First-principles data

| crystal | symmetry | method | volume [A^3/atom] | experiment |
|---|---|---|---|---|
| HgTaO3 | P-31m, no. 162 | r²SCAN+rVV10 | 18.1 | - |
| NaInGe2O6 | C2/c, no. 15 | DFT-r2SCAN | 12.6 | volume = 12.54 Å³/atom (293 K, diffraction) |
| TiSi2O6 | I-42d, no. 122 | DFT-r2SCAN | 17.8 | - |
| Y2ZrO5 | C2/c, no. 15 | DFT-r2SCAN | 14.3 | - |
| Ca2CrCl6 | C2, no. 5 | r²SCAN+U | 35.7 | - |
| CaLa2TiO6 | P2_1/c, no. 14 | r²SCANh | 13.5 | - |
| LiRe2O6 | Immm, no. 71 | DFT-r2SCAN | 11.3 | - |
| KNb(CN)4 | P422 | DFT-PBEsol | 15.1 | - |
| Li7Pt2As3 | P3m1, no. 156 | DFT-PBE | 14.1 | - |
| Mg2BeP2 | I4_1/acd, no. 142 | DFT-r2SCAN | 17.6 | - |
| Tl2AgFeF6 | P4/m, no. 83 | r²SCAN+U | 16.6 | - |
| MgHgF3 | R-3m, no. 166 | r²SCANh | 12.4 | - |
| NiP2 | I4/mmm, no. 139 | DFT-r2SCAN | 18.6 | NiP2 (C2/c): volume = 14.59 Å³/atom (diffraction) |
| Cs4Ag2Te3 | Fmm2 | DFT-r2SCAN | 51.8 | - |
| FeRhAs | Pnma, no. 62 | DFT-r2SCAN | 14.4 | - |
| ordered Na2.5Li0.5As | Pmma, no. 51 | DFT-PBE | 23.8 | - |
| LiCrSe2 | Fd-3m, no. 227 | DFT-PBE | 18.5 | - |
| V2WB4 | Immm, no. 71 | DFT-PBE | 9.0 | - |
| NaAg3In2 | P6mm, no. 183 | DFT-r2SCAN | 22.3 | - |
| TlOs(SO4)2 | C2/m, no. 12 | DFT-r2SCAN | 14.5 | - |
| Cs3NiO4 | I-42m | r²SCAN+rVV10 | 23.3 | - |
| BiSbO3 | F-43m, no. 216 | DFT-PBE | 19.1 | - |
| perovskite GdTiO3 | - | r²SCAN+U | 11.9 | - |
| ZrTi2Ru | P4/nmm, no. 129 | DFT-PBEsol | 16.6 | - |